First-principles data

crystal; symmetry; system; functional; remark; result; lab value
Rb2K2OCl2; No. 139; -; DFT-HSE06; -; computed minimum direct energy gap 2.13 eV; -
Pb3SnTe4; No. 123; -; DFT-HSE06; -; computed minimum direct energy gap 0.65 eV; -
SrAlSnH; No. 156; (0001) surface; r²SCAN+rVV10; may be polar; surface energy per unit area 1.0 J m-2; -
Fe8Ni; C2/m; (20-1) surface; DFT-r2SCAN; -; surface energy per unit area 2.7 J m-2; -
Pd4SnAs; No. 62; -; DFT-r2SCAN; -; cell volume per atom 16 Å^3/atom; -
CaSb2H2F14; No. 14; -; DFT-r2SCAN; -; "modulus of rigidity 11 GPa; Young's modulus 27 GPa"; -
Bi6TeO12; No. 148; -; HSE06 with spin-orbit coupling where it matters, over all directions; -; electron band mass 1.03 m₀; -
Ag2Al2TeSe3; No. 5; -; r²SCAN+rVV10; -; ΔH_f -0.6 eV atom⁻¹; -
WRu6In5; No. 65; -; DFT-r2SCAN; -; magnetic moment 0.0 Bohr magnetons per atom; -
Ga2Al4O9; No. 12; -; DFT-r2SCAN; -; "area-weighted mean surface energy from the Wulff construction 1.24 J m-2; dominant facet family's share of the equilibrium crystal shape (ECS) area 43 %; flatness of the equilibrium crystal habit 1.63; elongation of the Wulff shape 1.17; Wulff crystal sphericity 0.848; energy of formation of a 5 nm nanocrystal -2.785 eV atom⁻¹"; -
Ir3Cu; No. 166; -; DFT-r2SCAN; -; lowest antisite pair formation energy 0.74 eV; -
Hg2Cd2ZnTe5; No. 5; -; r²SCAN+rVV10; -; "modulus of rigidity 15 GPa; Young's modulus 41 GPa"; -
Zr2Be2In; No. 127; (100) surface; DFT-r2SCAN; -; surface energy per unit area 2.1 J m-2; -
Ti2IrGa3; No. 194; (0001) surface; the study of adsorption in HSE06 (starting from r²SCAN's structures); -; ΔE_Cl* (HSE06) -2.06 eV; -
Bi2AlS4Br; No. 12; -; r²SCAN+D4; -; "density ρ 5.65 g/cc; energy relative to competing phases 18 meV atom⁻¹"; -
ordered CdSe0.5S0.5; No. 115; (112) surface; DFT-r2SCAN; -; surface energy per unit area 0.4 J m-2; -
HfVN2; No. 194; (10-14) surface; DFT-r2SCAN; -; surface energy per unit area 1.7 J m-2; -
ZrTiIr; Pnma; (201) surface; DFT-r2SCAN; -; surface energy per unit area 2.1 J m-2; -
CoIn3Al8Sb12; No. 1; (100) surface; r²SCAN+rVV10; -; surface energy per unit area 0.8 J m-2; -
Sb2TeS6; C2/m; (401) surface; r²SCAN+D4; perhaps lowered by a distortion; surface energy per unit area 0.3 J m-2; -
Ag4Bi2O5; No. 52; -; r²SCAN+rVV10; -; cell volume per atom 16 Å^3/atom; volume = 16.22 Å³/atom (diffraction)
CuZn2AlSe4; No. 121; -; HSE06 with spin-orbit coupling where it matters, averaged at 300 K, over all directions; -; average effective mass of holes with the HSE06 hybrid functional 0.80 m₀; -
K2NaGaP2; Ibam; -; G0W0 with spin-orbit coupling; -; computed E_g 2.5 eV; -
LuBi3O6; No. 148; -; DFT-HSE06; -; "electronic contribution to the dielectric constant 4.67; lowest zone-centre optical mode frequency 38 cm^-1; maximum phonon frequency ω_max at Γ (with NAC) 644 cm^-1"; -